First-principles data

Compound; Space group; System; experiment; Functional; Calculated band gap [eV]
AgInBr2; P-3m1; +3% biaxial strain in the (0001) plane; -; r2SCAN meta-GGA; 1.69
tetragonal In5Bi3 intermetallic; #140; external pressure of 1 GPa; In5Bi3 (tetragonal, I4/mcm) at ambient pressure: band gap = 0 eV (a metal, no gap); r2SCAN meta-GGA; 0.00
hexagonal IPTa; #187; shear strain of +4.5% between the [11-20] and [1-100] directions; -; r2SCAN+D3(BJ); 0.00
MnO2; Fd-3m; -; MnO2 (P42/mnm): band gap = 0.26 eV (powder); HSE06 hybrid DFT; 3.15
cubic CsRbCd2F6 (cesium rubidium cadmium fluoride); #225; ε_[111] = -2%, uniaxial; -; HSE06@PBE; 5.10
monoclinic S3Se5Sn4; #8; Cm atomic arrangement with 46% mixed pairs; -; HSEsol; 1.23
orthorhombic AuScTi2O6 (gold scandium titanium oxide); #25; in the AuScZr2O6 lattice; -; DFT (PBEsol); 1.57
monoclinic W3Mo5N8 (tungsten molybdenum nitride); #8; (001) biaxial strain, ε = -2%; -; r2SCAN meta-GGA; 0.00
ScInN2; R-3m; -1.5% uniaxial strain along [0001]; -; DFT (PBE); 2.00
tetragonal BaCaHf2O6 (barium calcium hafnium oxide); #123; in the SrCaHf2O6 lattice; -; DFT (PBEsol); 3.59
orthorhombic AlCNa3Se; #46; -; -; HSE06@PBE; 1.22
tetragonal Ag2YInTe4 (silver yttrium indium telluride); #82; -; -; DFT-LDA; 1.06
trigonal MoReS4 (molybdenum rhenium sulfide); #164; external pressure of 6 GPa; -; PBE+D3(BJ); 0.00
monoclinic MgCd2HgSe4 (magnesium cadmium mercury selenide); #8; -; -; HSE06@PBE; 1.44
tetragonal Sr3HfMn2O9 (strontium hafnium manganese oxide); #99; (001) biaxial strain, ε = -2.25%; -; DFT (PBEsol); 0.00
Na2CoGaO4; P-3m1; -; -; DFT-LDA; 0.97